Calculations on orthorhombic Hf2TaCoSi4 [Pmm2] with MACE-MPA-0 (machine-learned potential) yield a heat of formation of -0.35 eV per atom. With PET-MAD-S 1.6+D3(BJ) (machine-learned potential), we obtain for trigonal Zr2PtS6 [P-31m] ((0001) in-plane biaxial strain of +1%) an E_strain of 1.759 meV/atom and a ⟨σ∥⟩ (tension positive) of 1.270 GPa. Calculations on MgGeF6 [P-31c] (on the lattice of MgTiF6) with HSE06 yield a computed band gap Eg of 8.26 eV. Calculations on LaNiGa5 [P4/mmm] with SevenNet-0 (machine-learned potential) (remark: without LO-TO splitting) yield a top zone-centre optical mode of 206 cm⁻¹. With PBEsol, we obtain for BaFePtO6 [P-31c] (spins ferromagnetic) an average volume per atom of 14.1 Å³ per atom. With mBEEF, we obtain for La2FeIr4Si3 [P-4m2] (remark: not the ground state) a total magnetic moment per atom of 0.23 μB/atom. Calculations on In4P2BiSb [Pmm2] with PBEsol yield a lowest ω_opt(Γ) (< 0 if imaginary) of 27.51 cm⁻¹. With PBEsol, we obtain for Nb5W4Co [P4/mmm] (remark: not the ground state; doubtful) a bulk modulus K of 242 GPa. Calculations on C6H4S4 [P-1] (at 1 GPa) with rVV10 yield a computed direct gap Eg,dir of 1.482 eV. With r²SCAN+rVV10, we obtain for trigonal V4ZrS10 [P-3m1] ((0001) in-plane biaxial strain of -1%) a lattice strain perpendicular to the (0001) planes of 0.643 %. With HISS, we obtain for hexagonal LaGa2 [P6/mmm] (+1% uniaxial deformation along [1-100]) a density of states N(E) averaged over approximately EF ± 0.2 eV of 0.376 states/eV per atom, a Fermi velocity averaged over the Fermi surface of 6.465 10⁵ m/s, an E_strain of 1.260 meV/atom and an axial stress under uniaxial loading (tensile positive) of 1.680 GPa. With HSE06, we obtain for rhombohedral Rh4Sb4SeS3 [R3] ((0001) in-plane biaxial strain of +1.5%) an average volume per atom of 18.9 Å³ per atom. Calculations on ZrFe2Sn [Fm-3m] with r²SCAN (remark: doubtful: a missing or small moment may come from starting with too little spin, or none) yield a bulk modulus K of 186 GPa. As measured, KCoF3 (P4/mmm) has an ordered moment of 3.33 μB (powder, for Co, neutron diffraction). Calculations on tetragonal potassium cobalt fluoride (KCoF3) [P4/mmm] with HSE06 yield a highest spin magnetic moment among all atomic sites of 2.776 μ_B. In the lab, unstrained AlAs (F-43m) shows a volume of 22.67 Å³/atom (diffraction). With rVV10, we obtain for wurtzite aluminum arsenide [P6_3mc] (+2% uniaxial deformation along [0001]) an average volume per atom of 24.2 Å³ per atom. Calculations on tetragonal Na2TlNbO4 [I-42m] (biaxially strained by +2% in the (110) plane, cell otherwise fixed) with PBEsol yield a mh* (harmonic average over directions) of 2.230 m₀, an E_strain of 3.251 meV/atom and a ⟨σ∥⟩ (tension positive) of 1.702 GPa. Calculations on monoclinic K2PbSnGeTe4 [Cm] with PET-MAD-S 1.6 (machine-learned potential) yield a lowest ω_opt(Γ) (< 0 if imaginary) of 41.83 cm⁻¹. Calculations on monoclinic Cu2InAlO4 [P2/m] (1.5 GPa) with PBEsol (remark: without LO-TO splitting) yield a top zone-centre optical mode of 710 cm⁻¹. Calculations on a two-dimensional crystal of SnGeTe4 with PBEsol (remark: doubtful) yield a density of states N(E) averaged over approximately EF ± 0.2 eV of 0.558 states/eV per atom. With HSE06, we obtain for tetragonal CaAu2Sn7 [I4/mmm] (+0.75% uniaxial deformation along [001]) a density of states N(E) averaged over approximately EF ± 0.2 eV of 0.403 states/eV per atom. Calculations on tetragonal AgZnNbO4 [I-4] ((001) in-plane biaxial strain of +0.75%) with r²SCAN yield a computed direct gap Eg,dir of 2.998 eV. With PBEsol, we obtain for monoclinic BaCuMnSe3 [P2_1/m] a heat of formation of -0.87 eV per atom. Calculations on cubic MgGa3 [Pm-3m] with r²SCAN (remark: without LO-TO splitting) yield a top zone-centre optical mode of 230 cm⁻¹. With HSE06+BSE, we obtain for trigonal RbMgCrBr6 [P312] a binding energy Eb of the lowest-energy direct exciton of 2.876 eV and a first bright exciton energy EX of 2.117 eV.